Compound & Space group & System & Functional & Remark & Result & experiment \\
\hline
Cd5ZnSe6 & P3m1 & - & GLLB-SC & - & calculated band gap 1.39 eV & - \\
GaCo$_2$Mg$_3$ & P4/mmm & - & SevenNet-l3i5 (machine-learned potential) & - & lowest optical phonon at the zone centre (negative if imaginary) 89.80 cm⁻¹ & - \\
MgHgZnS3 & Pmm2 & - & r²SCAN & - & density 4.729 g/cm³; mean distance to the nearest neighbour 2.417 Å; lattice constant a 3.980 Å; lattice constant b 3.986 Å; lattice constant c 17.11 Å; mean distance from the S site to its 4 nearest neighbours 2.452 Å & - \\
MnBa$_2$O$_2$Cl$_2$ & I4/mmm & - & rVV10 & not the ground state; without LO-TO splitting & highest zone-center phonon 378 cm-1 & - \\
BaIn2AgZn & I4mm & - & HSE & - & lowest optical phonon at the zone centre (negative if imaginary) 71.24 cm⁻¹ & - \\
ordered Ba$_{0.75}$Ca$_{0.25}$S & P4/mmm & - & GGA-PBEsol & - & formation energy -2.11 eV/atom & - \\
CdPbCaO$_2$Cl$_2$ & Cm & - & GGA-PBEsol & - & volume 20.3 Å³/atom & - \\
Al$_3$PtLa$_2$CaGe$_2$ & Amm2 & - & GGA-PBEsol & - & formation energy -0.82 eV/atom & - \\
ordered Sn$_{0.25}$Si$_{0.375}$Ge$_{0.375}$ & Pm & - & PET-OMAD-S (machine-learned potential) & - & longitudinal speed of sound in a polycrystal 4.837 km/s; transverse speed of sound in a polycrystal 2.695 km/s; elastic Debye temperature 308.1 K & - \\
SnAgZr & I4mm & - & HSE & - & formation energy -0.13 eV/atom & - \\
B2 PdCu & Pm-3m & at 16 GPa & SCAN & - & volume 12.2 Å³/atom & PdCu (Pm-3m) at ambient pressure: volume 13.34 Å³/atom (diffraction) \\
InMn$_2$AgTe$_4$ & I$\bar{4}$2m & under biaxial strain of -1.5% in the (001) plane & GGA-PBEsol & without LO-TO splitting & highest zone-center phonon 203 cm-1 & - \\
SnP & Cm & - & r2SCAN+rVV10 & - & lattice constant a 6.788 Å; lattice constant b 3.920 Å; lattice constant c 8.314 Å; density 4.671 g/cm³; mean distance to the nearest neighbour 2.535 Å; mean distance from Sn to its 3 nearest neighbours 2.535 Å & SnP (hexagonal): density 4.98 g/cm³ (298 K) \\
Ta$_2$LiNaS$_4$ & P$\bar{3}$m1 & - & PET-OMAD-S (machine-learned potential) & - & lowest optical phonon at the zone centre (negative if imaginary) 43.07 cm⁻¹ & - \\
Zn$_5$Be$_3$S$_7$Se & P3m1 & - & r²SCAN & without LO-TO splitting & highest zone-center phonon 631 cm-1 & - \\
Ta$_2$Lu$_4$ScYO$_{14}$ & C2/m & - & r²SCAN & - & volume 12.5 Å³/atom & - \\
InZnRuZr & F$\bar{4}$3m & - & LDA & doubtful: it includes the strain energy of another functional's geometry & formation energy -0.22 eV/atom & - \\
Zn$_2$LaCaAs$_2$ & P$\bar{3}$m1 & - & GGA-PBEsol & - & volume 21.6 Å³/atom & - \\
GaPt$_2$Si & P4/mmm & - & PET-OMat-S (machine-learned potential) & - & formation energy -0.38 eV/atom & - \\
NiLiHf & I4mm & - & optPBE-vdW & - & density of states within about 0.2 eV of the Fermi level 0.498 states/eV per atom; mean Fermi velocity 3.611 10⁵ m/s & - \\
C54 TiSi$_2$ & Fddd & ε_[001] = +2.4%, uniaxial & r²SCAN & doubtful & energy relative to the unstrained cell 9.272 meV/atom & - \\
YbPdCu4 & F-43m & - & GGA-PBEsol & doubtful: two programs disagree under PBEsol & formation energy -0.28 eV/atom & - \\
triclinic TaBiO$_4$ & - & - & r2SCAN+D3(BJ)-ATM & doubtful: it includes the strain energy of another functional's geometry & formation energy -2.44 eV/atom & - \\
RuCuAl6 & Cmmm & - & r²SCAN & - & electron-phonon coupling constant λ 0.492; electrons' mean free path at 300 K 8.645 nm & - \\
W$_2$HfO$_8$ & P$\bar{3}$m1 & under biaxial strain of -0.8% in the (0001) plane & rVV10 & doubtful: it relaxed to a cell whose proportions differ from the given one's by over 8% & energy relative to the unstrained cell 0.650 meV/atom; mean in-plane stress, positive in tension -0.810 GPa & - \\
L11 PdPt & R-3m & - & LDA & - & density of states within about 0.2 eV of the Fermi level 1.940 states/eV per atom; mean Fermi velocity 3.362 10⁵ m/s; Drude plasma energy (mean over directions) 7.551 eV; Drude plasma energy (in the basal plane) 7.796 eV; Drude plasma energy (along c) 7.037 eV; resistivity times mean free path, ρλ (mean over directions) 4.353 10⁻¹⁶ Ω m² & - \\
Sr$_4$PBiO & I4mm & - & GGA-PBEsol & without LO-TO splitting & highest zone-center phonon 317 cm-1 & - \\
LiInSnTe3Se & P1 & - & HSE & - & lowest optical phonon at the zone centre (negative if imaginary) 45.21 cm⁻¹ & - \\
ordered Mg$_{0.75}$Cd$_{0.25}$O & Pmmm & ε_[100] = +0.75%, uniaxial & PET-MAD-S 1.6+D3(BJ) (machine-learned potential) & - & volume 10.3 Å³/atom & - \\
Au$_2$GeSe$_2$Te & Imm2 & - & HSE & - & formation energy -0.07 eV/atom & - \\
Au2SiSe3 & Cmc21 & - & SCAN+rVV10 & - & formation energy -0.20 eV/atom & - \\
Au2CdSnS4 & I-42m & - & r²SCAN & without LO-TO splitting & highest zone-center phonon 316 cm-1 & - \\